DFT results

MACE-MPA-0 (machine-learned potential) run on orthorhombic SrMg2AsP [Cmmm] finished: mean atomic volume = 24 Å3/atom
r2SCAN+rVV10 run on rhombohedral BaPb2C2O6F2 [R-3m] finished: mean atomic volume = 14 Å3/atom; vs lab value: volume = 14.03 Å³/atom (293 K, diffraction)
PET-MAD-S 1.6 (machine-learned potential) run on orthorhombic InGa5Sb3As3 [Pmm2] finished: mean atomic volume = 27 Å3/atom
r2SCAN+D3(BJ)-ATM run on trigonal ordered In0.5Ga0.5P0.25Sb0.75 [P3m1] finished: mean atomic volume = 29 Å3/atom